Calculated properties

Formula; Space group; Functional; Average volume per atom [A^3/atom]; experiment
Cu2CdSiTeS3; Cm; HSE06 hybrid DFT; 21.4; -
Ge2 Mg1 O5; Pbam; r2SCAN meta-GGA; 10.1; -
Co3 Ni4; I4/mmm; r2SCAN meta-GGA; 10.6; -
Ga2 P1 Sb1; I-42d; HSE06+D3; 23.3; -
tetragonal BaMoO4; -; r²SCANh; 16.7; volume = 16.67 Å³/atom (298 K, diffraction)
Al2 Au2 Sr1; P4/nmm; r2SCAN meta-GGA; 21.2; -
NaMg3(HAsO4)2(AsO4); C2/c; r²SCANh; 10.8; -
phenacite-type Zn2GeO4; -; HSE06 hybrid DFT; 13.4; volume = 13.41 Å³/atom (diffraction)